Computed values

Crystal & Space group & Case & Functional & Remark & Result & experiment \\
\hline
GaZn₂SbSO₅ & P1, no. 1 & - & r2SCAN+D3(BJ) & - & electron effective mass 0.20 m_e & - \\
ordered Sc₀.₂₅Ga₀.₅Al₀.₂₅N & Amm2, no. 38 & under uniaxial strain of +1.5% in the [100] direction, other dimensions fixed & WC & - & calculated smallest direct gap 2.489 eV & - \\
VCrW & I4mm, no. 107 & - & PBEsol & - & formation energy -0.1 eV/atom & - \\
ordered In₀.₅Al₀.₅P₀.₂₅Sb₀.₇₅ & R3m, no. 160 & - & GAM & - & density of states within about 0.2 eV of the Fermi level 0.055 states/eV per atom & - \\
BiF₃ & Cmcm, no. 63 & - & r2SCAN+D3(BJ) & - & volume 13 Å³/atom & BiF3 (Fm-3m): volume 12.10 Å³/atom (295 K, diffraction) \\
Ga₆P₃SbAs₂ & Cm, no. 8 & - & MS-PBEl & - & formation energy -0.3 eV/atom & - \\
ordered Zn₁.₅Cd₀.₅BiPN₄ & P1, no. 1 & - & HISS & - & electron effective mass 0.49 m_e & - \\
SrCd₂O₃ & P-3m1, no. 164 & - & N12-SX & - & calculated smallest direct gap 2.223 eV & - \\
ordered Ga₀.₂₅Al₀.₇₅N & P3m1, no. 156 & - & PBEsol & - & volume 11 Å³/atom & - \\
AgAl3Sb2Te2 & P-4m2 & - & PET-MAD-S 1.6 (machine-learned potential) & - & lowest optical phonon at the zone centre (negative if imaginary) 38.09 cm⁻¹; mean lattice thermal conductivity at 300 K 4.559 W/(m K); lattice thermal conductivity across the c axis at 300 K 5.647 W/(m K); lattice thermal conductivity along the c axis at 300 K 2.382 W/(m K); mean lattice thermal conductivity at 300 K with a single isotope of each element 4.617 W/(m K) & - \\
Ga₄PN₂Sb & Pm, no. 6 & - & SevenNet-0 (machine-learned potential) & doubtful: it relaxed to a cell whose proportions differ from the given one's by over 8% & shear modulus (Hill average) 12.11 GPa; Young's modulus (Hill average) 33.76 GPa; Poisson's ratio (Hill average) 0.393; longitudinal speed of sound in a polycrystal 3.572 km/s; transverse speed of sound in a polycrystal 1.498 km/s; elastic Debye temperature 193.7 K & - \\
B5P2As2Sb & R3m & - & PBEsol & - & volume 14 Å³/atom & - \\